Calculated properties

formula, space group, case, theory, remark, result, expt.
YGaF₆, "Fm3̄m, No. 225", -, HSE06, -, mean atomic volume 16.8 Å³/atom, -
Mg₂PtGaO₆, "R3, No. 146", -, SevenNet-l3i5 (machine-learned potential), -, G_Hill 59.04 GPa; E_Hill 157.2 GPa; elastic constant C11 248.4 GPa; elastic constant C12 121.8 GPa; elastic constant C13 110.2 GPa; elastic constant C33 223.7 GPa, -
cadmium metastannate (CdSnO₃), "R3̄c, No. 167", (0001) in-plane biaxial strain of +2%, HSE06, -, calculated lowest direct band-gap energy E_dir 2.201 eV; median energy of optical excitations 9.332 eV, unstrained CdSnO3 (Pnma): band gap = 3.0 eV (powder)
Hf₅C₄O, "R3̄m, No. 166", -, PBEsol, without LO-TO splitting, top zone-centre optical mode 667 1/cm, -
Rb₃ReO₄, "Imm2, No. 44", +2.4% [001] uniaxial strain, r2SCAN, -, calculated VBM–CBM gap 2.10 eV, -
KNaMnCl₆, "P312, No. 149", -, PBEsol, doubtful, me* 3.51 m₀, -
GaPbBi2, Fm-3m, -, SevenNet-l3i5 (machine-learned potential), -, elastic constant C11 32.62 GPa; elastic constant C12 41.83 GPa; elastic constant C44 -3.37 GPa, -
Mg3Cu3Sb4, P-43m, -, PET-OMat-S (machine-learned potential), -, E_f 0.00 eV atom⁻¹, -